At the r²SCAN+SOC level, the Y_Sc defect (site 1 of 3) in Sc5SiS5 (space group C2/m) (1 in 20) shows a density of states within about 0.4 eV of the Fermi level of 0.221 states/eV per atom. At the PBEsol+SOC level, Co5PdCu2O2 (space group I4/mmm) shows a density of states within about 0.4 eV of the Fermi level of 1.179 states/eV per atom, a largest spin moment on one atom of 1.301 μB and a largest orbital moment on one atom, in size of 0.119 μB. According to SG4, Y4Sb3Te (space group Cmmm) has a density of states within about 0.4 eV of the Fermi level of 0.279 states/eV per atom. According to SOGGA, In3AlN2As2 (space group Pm) has a density of states within about 0.4 eV of the Fermi level of 0.079 states/eV per atom. At the HSE06 level, the In_Si defect (site 4 of 7) in GeSi7C7Sn (space group P3m1) (1 in 21) shows a density of states within about 0.4 eV of the Fermi level of 0.051 states/eV per atom. According to r2SCAN, WPd2 (space group I4/mmm) has a density of states within about 0.4 eV of the Fermi level of 0.652 states/eV per atom. At the BEEF-vdW level, CoPd (space group P21/m) shows a density of states within about 0.4 eV of the Fermi level of 1.059 states/eV per atom, a spin polarisation near the Fermi level of -75.35 % and a largest spin moment on one atom of 1.906 μB. In the lab, CoPd (alloy, Fm-3m) shows an ordered moment of 2 μB (for Co, neutron diffuse scattering). At the vdW-DF-C09 level, Pd8In (space group I4/mmm) shows a density of states within about 0.4 eV of the Fermi level of 1.143 states/eV per atom. According to rVV10, the Cr_Mo defect (next to 4 S and 2 Se) in Ta2Mo3S5Se5 (space group P1) (1 in 6) has a density of states within about 0.4 eV of the Fermi level of 0.446 states/eV per atom. According to LDA, Mg2PdNi (space group P4/mmm) has a density of states within about 0.4 eV of the Fermi level of 0.365 states/eV per atom. According to HSE06, PdPtGe (space group I-4m2) has a density of states within about 0.4 eV of the Fermi level of 0.230 states/eV per atom. According to r2SCAN, Ag substituting for Ir in Hf2Ir (space group I4/mcm) (25% Ag) has a density of states within about 0.4 eV of the Fermi level of 1.006 states/eV per atom. According to PBEsol, Sc2Hf5ZrN8 (space group I4/mmm) has a density of states within about 0.4 eV of the Fermi level of 0.282 states/eV per atom and an energy of mixing from ScZr3N4 and ScHf3N4 in the Pm-3m structure of -1.942 meV/atom. At the PBEsol level, a neutral Nb-on-As antisite in Nb5SiAs2 (space group C2/c) (32-atom cell) (remark: doubtful: it relaxed to a cell whose proportions differ from the given one's by over 8%) shows a density of states within about 0.4 eV of the Fermi level of 0.575 states/eV per atom. According to HSE06, Pb substituting for In in MgLaAgIn (space group F-43m) (1 in 8) has a density of states within about 0.4 eV of the Fermi level of 0.349 states/eV per atom. According to r2SCAN, NiAuSn4 (space group P21/c) has a density of states within about 0.4 eV of the Fermi level of 0.400 states/eV per atom.